Within r²SCAN, YInAl2N4 (yttrium indium aluminum nitride) (Cm) is found to have a V/N of 11.3 A^3/atom.
HgZnTe2 (P3m1) (+1.5% biaxial strain in the (0001) plane) was studied in PBEsol, where its V/N equals 31.9 A^3/atom.
alpha-magnesium sulphate was studied in CHGNet 0.3.0 (machine-learned potential), where its V/N equals 11.4 A^3/atom. Experiment gives it a volume of 10.96 Å³/atom (4 K, diffraction).
Within PBE, Al2SeS (Pmn21) (-1% uniaxial strain along [001]) (remark: without LO-TO splitting) is found to have a top zone-centre optical mode of 460 cm^-1.
TaVO5 (tantalum vanadium oxide) (P21/m) (uniaxial strain ∥ [100]: -3%) was studied in r²SCAN, where its lattice parameter a equals 3.799 angstrom, its length of lattice vector b equals 3.735 angstrom, its c equals 12.46 angstrom, its mass density equals 5.858 g/cm^3, its ⟨dNN⟩ equals 1.810 angstrom and its shortest Ta nearest-neighbour distance equals 1.899 angstrom.
ZnWO4 (P2/c) was studied in PET-OMat-S+D3(BJ) (machine-learned potential), where its V/N equals 11.3 A^3/atom. In the lab, ZnWO4 (P2/c) shows a volume of 11.03 Å³/atom (diffraction).
Within PBE, LuDy2Fe4Ge4 (lutetium dysprosium iron germanide) (Immm) is found to have a heat of formation of -0.48 eV/atom.
TlInP2 (thallium indium phosphide) (R3m) ((11-20) in-plane biaxial strain of -2%) was studied in PBE, where its lattice parameter a equals 4.220 angstrom, its c equals 20.48 angstrom, its mass density equals 5.911 g/cm^3, its ⟨dNN⟩ equals 2.567 angstrom, its shortest P nearest-neighbour distance equals 2.552 angstrom and its distance from P to its farthest first-shell neighbor equals 2.614 angstrom.
bcc nickel was studied in optB86b-vdW, where its density of states within about 0.2 eV of the Fermi energy equals 1.638 states/eV per atom, its avg. Fermi velocity vF equals 2.708 10⁵ m/s, its degree of spin polarisation around EF equals -61.97 % and its max. atomic spin moment ms equals 0.552 μ_B. In experiments on Ni (fcc, Fm-3m), the ordered moment is 0.6 μB (for Ni, 0 K, neutron diffraction).
SiIrGe (P63/mmc) was studied in PBE, where its density of states within about 0.2 eV of the Fermi energy equals 0.758 states/eV per atom.
Within GLLB-SC, Ga2Tl2SeTe3 (Fmm2) (+1.5% axial strain along [100] at fixed cross-section) is found to have a calculated lowest direct band-gap energy E_dir of 0.927 eV.
Pt2NiCuAl5 intermetallic (P3m1) was studied in RPBE, where its V/N equals 17.1 A^3/atom.
Within PBE, Sn2C3Si3 (Pm) is found to have a heat of formation of 0.67 eV/atom.
Within r²SCAN, Ca3ZnO4 (P-6m2) is found to have a calculated band-gap energy of 2.54 eV.
Within LDA, tellurium (Pm-3m) is found to have a B0 of 62 GPa. As measured, Te (P3121) has a bulk modulus of 23 GPa (298 K).
Within optB88-vdW, Nb (Im-3m) is found to have a V/N of 18.2 A^3/atom. When it is measured, the volume is 18.07 Å³/atom (diffraction).
Within LDA, GeSiO4 (P21) is found to have a calculated lowest direct band-gap energy E_dir of 4.022 eV.
Within GFN1-xTB (tight binding), Si2GeSn (P3m1) is found to have a V/N of 25.1 A^3/atom.
iron palladium (R-3m) was studied in PBE, where its V/N equals 14.0 A^3/atom.
Cr2InSbO8 (C2/c) was studied in PBE+U, where its lattice parameter a equals 10.19 angstrom, its length of lattice vector b equals 9.696 angstrom, its c equals 7.135 angstrom and its conventional unit-cell parameter β equals 132.4 °.
TeMoO6 (P4/mmm) was studied in PET-OMAD-S (machine-learned potential) (remark: without LO-TO splitting), where its top zone-centre optical mode equals 832 cm^-1.
Within TPSS, NbNBr (Pmn21) (remark: doubtful: it includes the strain energy of another functional's geometry) is found to have a heat of formation of -0.80 eV/atom.
Ni2Ir2SiGe3 (Pm) was studied in PET-OMat-S (machine-learned potential), where its V/N equals 14.4 A^3/atom.
InGa2P2As (P3m1) (under 6 GPa pressure) was studied in PBEsol, where its lattice parameter a equals 3.890 angstrom, its c equals 9.658 angstrom, its mass density equals 5.133 g/cm^3 and its ⟨dNN⟩ equals 2.364 angstrom.
double perovskite MoCoBa2O6 (under 10 GPa pressure) was studied in r²SCAN, where its V/N equals 12.3 A^3/atom. Experimentally, MoCoBa2O6 (Fm-3m) at ambient pressure has a volume of 13.22 Å³/atom (diffraction).
Within LDA, B1 cesium chloride (remark: without LO-TO splitting) is found to have a top zone-centre optical mode of 114 cm^-1. In experiments on CsCl (Pm-3m), the highest zone-centre phonon is 101 cm⁻¹ (film, far-infrared transmission).
Within r2SCAN+rVV10, Sn3GeSe4 (Pm) (-1% biaxial strain in the (001) plane) is found to have a distance from Sn to its farthest first-shell neighbor of 2.801 angstrom and a strain perpendicular to the (001) plane of 0.489 %.
Within PET-OMAD-S (machine-learned potential), Ag2CuPb intermetallic (Pmn21) is found to have a V/N of 18.2 A^3/atom.
Within r2SCAN+D3(BJ), beta-germanium(IV) bromide (under 3 GPa pressure) (remark: doubtful) is found to have a mh* (harmonic average over directions) of 0.951 m_0.
Within PBE, cesium hexaiodostannate (Fm-3m) (uniaxial strain ∥ [111]: -1%) (remark: without LO-TO splitting) is found to have a top zone-centre optical mode of 150 cm^-1.
Within PBE, Zn5C2Te (P-62m) is found to have a V/N of 17.1 A^3/atom.
Within PBE, Pd4GePb (P-6m2) (remark: doubtful: it includes the strain energy of another functional's geometry) is found to have a heat of formation of -0.15 eV/atom.